When In2 N3 Sc1 (space group P-3m1) is calculated with DFT (PBEsol), the lowest zone-center optical phonon frequency (negative if imaginary) is 107.1 cm⁻¹.
We ran DFT (PBEsol) on MgCdS2 (space group P3m1) (remark: without LO-TO splitting) and found that its highest optical phonon frequency at Γ is 328 cm⁻¹.
When sphalerite-type CdTe (pressure: 3 GPa) is calculated with DFT (PBE), the average volume per atom is 33.8 Å³ per atom. Experimentally, CdTe (F-43m) at ambient pressure has a volume of 34.01 Å³/atom (diffraction).
When C1 N1 Nb1 Zr1 (space group P3m1) is calculated with DFT (PBEsol) (remark: without LO-TO splitting), the highest optical phonon frequency at Γ is 707 cm⁻¹.
We ran DFT (PBEsol) on B2 BePd and found that its average volume per atom is 10.9 Å³ per atom. In experiments on it, the volume is 11.13 Å³/atom (diffraction).
We ran DFT (PBEsol) on L12 Ag3Au (at the lattice parameters of Ag3In) (remark: doubtful) and found that its electronic DOS in a window of about ±0.2 eV centered on the Fermi energy is 0.321 states/eV per atom.
When chalcopyrite AgGaTe2 is calculated with DFT (PBEsol), the Hill shear modulus is 18.14 GPa, the E_VRH is 48.45 GPa, the elastic tensor component C11 is 65.74 GPa, the elastic tensor component C12 is 41.60 GPa and the elastic tensor component C13 is 41.48 GPa.
We ran DFT (PBEsol) on PdTe2 (space group P-3m1) (+0.8% biaxial strain in the (0001) plane) and found that its lowest zone-center optical phonon frequency (negative if imaginary) is 72.39 cm⁻¹, its e-ph resistivity at room temperature (I ∥ ab) is 16.99 μΩ-cm, its ρph(300 K) along c is 21.18 μΩ-cm, its e-ph coupling constant is 0.517 and its conduction-electron mean free path at room temperature is 8.006 nm. In experiments on unstrained PdTe2 (CdI2 type, P-3m1), the resistivity is 60 μΩ cm (ceramic, 300 K, electrical resistivity). In experiments on unstrained PdTe2 (P-3m1), the electron–phonon coupling constant is 0.572 (by McMillan's formula, McMillan equation). In experiments on unstrained PdTe2 (hexagonal layered P-3m1), the resistivity is 24 μΩ cm (single crystal, in the basal plane, 300 K, four-probe electrical resistivity).
When Al1 B2 P3 (space group I-4m2) is calculated with DFT (PBEsol), the elastic tensor component C33 is 268.0 GPa, the elastic tensor component C44 is 100.0 GPa, the Poisson's ratio (Voigt–Reuss–Hill average) is 0.216, the empirically predicted hardness HV is 13.93 GPa, the vL (polycrystal) is 9.602 km s⁻¹ and the polycrystalline transverse sound velocity is 5.780 km s⁻¹.
We ran DFT (PBEsol) on ordered Ge0.25Si0.75 (space group P3m1) (ε_biax = +1.6% in the (0001) plane) and found that its energy relative to the unstrained structure is 6.842 meV atom⁻¹ and its average in-plane normal stress (+ tensile, − compressive) is 3.236 GPa.
We ran DFT (LDA) on Ni1 Rh1 Ru2 (space group P3m1) and found that its electronic DOS in a window of about ±0.2 eV centered on the Fermi energy is 1.141 states/eV per atom and its average vF is 3.526 10⁵ m/s.
When Ca1 Ge1 H1 Sc1 (space group P3m1) (at the lattice parameters of CaGaGeH) is calculated with DFT (PBEsol), the average nearest-neighbour interatomic distance is 2.226 Å and the average distance from the Sc site to its first coordination shell is 2.038 Å.
We ran SevenNet-l3i5 (machine-learned potential) on omega-phase Zr (remark: without LO-TO splitting) and found that its highest optical phonon frequency at Γ is 163 cm⁻¹.
When C1 Si1 (space group P3m1) (pressure: 5 GPa) is calculated with DFT (PBEsol), the change in cell volume is -2.142 %.
When Mo2 Ta1 Ti1 (space group Fm-3m) is calculated with DFT (PBEsol), the calculated density is 11.03 g/cm3, the average nearest-neighbour interatomic distance is 2.740 Å, the cell length a is 6.327 Å and the mean distance d_avg of the 8 nearest atoms from the Ti site is 2.740 Å.
When tetragonal BaCu2S2 is calculated with PET-OMat-S+D3(BJ) (machine-learned potential), the average volume per atom is 18.4 Å³ per atom. Measurements on BaCu2S2 (Pnma) find a volume of 19.67 Å³/atom (diffraction).